Computed values

Task: estimate the SevenNet-l3i5+D3(BJ) (machine-learned potential) result for Hf3Ti3N4O6 [Cm].
Answer: average volume per atom 12.7 Å³/atom

Task: estimate the SevenNet-0 (machine-learned potential) result for Ca2TiRuO6 [Fm-3m].
Answer: average volume per atom 11.9 Å³/atom

Task: estimate the r2SCAN result for body-centered cubic ruthenium.
Answer: average volume per atom 13.9 Å³/atom
When Ru (P63/mmc) is measured, the volume is 13.55 Å³/atom (diffraction).

Task: estimate the r2SCAN result for KNbO3 (potassium niobate) [Pm-3m].
Answer: average volume per atom 12.8 Å³/atom
Experimentally, KNbO3 (P4mm) has a volume of 12.98 Å³/atom (diffraction).